| Compound | Symmetry | Case | Method | Remark | Result | measured |
|---|---|---|---|---|---|---|
| BaScV2O8 | P-3m1 | neutral O monovacancy (v_O) (1-fold site), 36-atom cell, from the pure elements | HSE | doubtful: it includes the strain energy of another functional's geometry | defect formation energy -2.74 eV | - |
| CsBeF3 | P212121 | (001) surface, 6.5 Å film | HISS | - | ionization potential 9.51 eV | - |
| Heusler ScPd2Al (110) | - | 4.5 Å film | mBEEF | - | work function 3.77 eV | - |
| In8P3As4Sb | R3m | neutral Cu interstitial, 48-atom cell, from the pure elements | GGA-PBEsol | - | defect formation energy 1.46 eV | - |
| Ga2AlN3 | Pm | neutral N monovacancy (V_N) (site 6 of 6), 24-atom cell | HSE | - | calculated widest gap near the Fermi level 2.245 eV; calculated gap between filled and empty levels 0.000 eV | Ga2AlN3 (alloy, P63mc): band gap 4.09 eV (film, photoluminescence peak) |
| Ti3AuAl2 | P4/mmm | neutral Ti on the Au site (Ti_Au), 24-atom cell | HSE | - | density of states within about 0.4 eV of the Fermi level 0.681 states/eV per atom | - |
| Ga2VPO8 | P-4 | - | revTPSS | doubtful | hole mass (harmonic mean over directions) 8.225 m_e | - |
| Cu2CdSiSe3Te (010) | Cm | 4.1 Å film | HSEsol | - | calculated band gap 2.28 eV | - |
| La2PdZn | P21/m | (100) surface, 11.1 Å film | r²SCAN | - | mean distance to the nearest neighbour 2.875 Å; distance between the film's outermost nuclei 8.565 Å; shortest distance between two atoms 2.791 Å | - |
| TiCo2Al | - | (100) film, about 9 Å thick (on the ordered crystal's own axes), with Ni for the outermost Al | r²SCAN | doubtful: the cells may be in different spin or electronic states, so their differences needn't come from the stated change | net moment 0.35 μB per atom | - |
| Fe3Co2Pd | P4/mmm | - | optB88-vdW | - | density of states within about 0.2 eV of the Fermi level 0.808 states/eV per atom; spin polarisation near the Fermi level -66.34 %; largest spin moment on one atom 2.853 μB | - |
| V2Sn3S10 | C2/m | sheet, 2 layers | HSE03 | doubtful: the cells may be in different spin or electronic states, so their differences needn't come from the stated change | ionization potential 6.58 eV | - |
| CoAl6 | P-1 | - | MEAM (force field) | - | volume 15.2 Å³ per atom | - |
| Pd3Au4Bi | I4/mmm | Ag incorporated on the Pd sublattice (Ag_Pd) (next to 8 Au and 4 Pd), 1 in 15 | MACE-MPA-0 (machine-learned potential) | - | substitution energy 0.05 eV | - |
| Ga7P6As | Cm | neutral As on the P site (As_P) (site 6 of 6), 28-atom cell | GW (G0W0 from HSE06) | - | calculated widest gap near the Fermi level 1.966 eV; calculated gap between filled and empty levels 1.966 eV | - |
| Nb4Mn5Al | P4/mmm | - | HSE | - | density of states within about 0.2 eV of the Fermi level 0.309 states/eV per atom; spin polarisation near the Fermi level -16.31 %; largest spin moment on one atom 3.428 μB | - |
| Cs2Li2SeS | P-1 | - | HSE | - | energy of formation -1.14 eV per atom | - |
| Al3GaP3Sb | Amm2 | - | SevenNet-0 (machine-learned potential) | - | shear modulus (Hill average) 31.09 GPa; Young's modulus (Hill average) 82.28 GPa; highest zone-centre vibration of the computed cell 389.3 cm⁻¹; Poisson's ratio (Hill average) 0.323; Vickers hardness (empirical estimate) 4.695 GPa; longitudinal speed of sound in a polycrystal 5.945 km/s | - |
| CsSrBr3 (11-20) | R3c | 16.7 Å film | GGA-PBEsol | - | mean distance to the nearest neighbour 3.064 Å; distance between the film's outermost nuclei 15.11 Å; shortest distance between two atoms 2.882 Å | - |
| NiAs-type AuSn | - | Ni incorporated on the Au sublattice (Ni_Au), 1 in 16 | WC | doubtful: it includes the strain energy of another functional's geometry | substitution energy 0.03 eV | - |
| Au2Cu4Sn3Bi3 | P3m1 | Ag incorporated on the Au sublattice (Ag_Au) (next to 6 Bi and 2 Cu), 1 in 6 | HSE | - | density of states within about 0.4 eV of the Fermi level 0.370 states/eV per atom | - |
| Rb4BeP2 (11-20) | R-3m | 5.7 Å film | r²SCAN | - | ionization potential 1.63 eV | - |
| Fe3Co4Ni5 | P-4m2 | neutral Co on the Ni site (Co_Ni) (site 3 of 3), 48-atom cell | GGA-PBEsol | - | density of states within about 0.4 eV of the Fermi level 0.934 states/eV per atom; spin polarisation near the Fermi level -38.56 %; net spin moment of the cell 70.17 μB; largest spin moment on one atom 2.714 μB | - |
| La2Sc2O4SeS | Amm2 | - | MN12-SX | - | calculated band gap 3.34 eV | - |
| KCrC4H4O10 | C2/m | neutral O vacancy (site 2 of 3), 40-atom cell | GGA-PBEsol | - | net spin moment of the cell 6 μB; largest spin moment on one atom 2.486 μB | - |
| TiTa2Nb3C3 | R3 | neutral Ta monovacancy (V_Ta) (site 2 of 2), 36-atom cell | HSE | - | density of states within about 0.4 eV of the Fermi level 0.414 states/eV per atom | - |
| Mg8SbAs3N2 | Amm2 | - | r²SCAN | - | mean distance from As to its 9 nearest neighbours 2.908 Å | - |
| YTiCu5Pd | Pmm2 | - | HSE12s | - | calculated band gap 0.00 eV | - |
| Ba2SrMnS6 | Fm-3m | - | GGA-PBEsol | - | net moment 0.33 μB per atom | - |
| Al2TaNbO8 | P2 | - | r²SCAN | - | mean electron mass 2.04 electron masses | - |
| LaIrIn4 | Pmma | neutral Ir monovacancy (V_Ir), 24-atom cell | r2SCAN+SOC | doubtful: the average over energy may be far from the value at the Fermi level itself, and can even change the other way | density of states within about 0.4 eV of the Fermi level 0.387 states/eV per atom | - |
| SnGeS3 | P21/c | sheet, 1 layer | HSE06@PBE | - | ionization potential 6.09 eV | - |